DFT results

| Crystal | Symmetry | System | observed | Functional | Remark | Formation enthalpy [eV/atom] |
|---|---|---|---|---|---|---|
| Pt2S7SeSn2 | #8 | - | - | revPBE | doubtful: it includes the strain energy of another functional's geometry | -0.32 |
| GeHfO4 | #65 | - | - | DFT (PBE) | - | -2.49 |
| ZrVMnOs | F-43m | - | - | DFT (r2SCAN) | - | -0.19 |
| cubic KNbO3 | - | - | KNbO3 (orthorhombic perovskite, Amm2): formation enthalpy = -1336 kJ/mol (powder, 298 K, oxide melt solution calorimetry with thermochemical cycle) | DFT (PBE) | - | -2.55 |
| HfO6SrTi2 | #123 | - | - | TPSS | doubtful: it includes the strain energy of another functional's geometry | -2.79 |
| CHfNTi | #160 | - | - | DFT (PBEsol) | - | -1.48 |
| O6SrTi2Zr | #123 | - | - | TPSS | doubtful: it includes the strain energy of another functional's geometry | -2.86 |
| Cd4Hg2S3Se3 | #164 | - | - | MACE-MPA-0 (machine-learned potential) | - | -0.31 |
| C2CuN2Te2 | - | two-dimensional structure | - | r²SCAN+SOC | doubtful: it includes the strain energy of another functional's geometry | 0.47 |
| In10GaPb | C2 | - | - | DFT (PBEsol) | doubtful: it includes the strain energy of another functional's geometry | 0.04 |
| HfS8Ti2Zr | #89 | - | - | DFT (PBEsol) | - | -1.24 |
| Bi2O6ScTi | #38 | - | - | r²SCAN+rVV10 | doubtful: it includes the strain energy of another functional's geometry | -2.42 |
| BaO2Sr | #74 | C2/m configuration | - | SevenNet-0 (machine-learned potential) | - | -2.62 |
| HfSi8Ti2V | #21 | - | - | DFT (PBE) | - | -0.50 |
| CoFe7Ni5Pd | #99 | - | - | MACE-MPA-0 (machine-learned potential) | - | -0.02 |
| BN | #194 | starting from the NiAs-type structure | BN (phase not stated): formation enthalpy = -254.4 kJ/mol (298 K) | DFT (LDA) | - | 0.13 |
| Mn3Ni | #221 | - | - | DFT (PBE) | doubtful: it includes the strain energy of another functional's geometry | 0.05 |
| Ca2HgH6 | I4/mmm | - | - | DFT (PBEsol) | - | -0.24 |
| GeHf3O8 | #215 | - | - | SevenNet-l3i5 (machine-learned potential) | - | -3.07 |
| BaCa2Sn2Sr | #31 | - | - | DFT (PBEsol) | - | -0.72 |
| Co7Fe2Ni | #156 | - | - | DFT (PBE) | - | 0.04 |
| HfAgGe | I4/mmm | - | - | DFT (PBE) | doubtful: it includes the strain energy of another functional's geometry | -0.34 |
| cubic BaO3Ti | #221 | - | BaO3Ti (P4mm): formation enthalpy = -1659.8 kJ/mol (298 K) | DFT (PBE) | - | -3.09 |
| GaInSeTe | #69 | - | - | DFT (PBEsol) | - | -0.35 |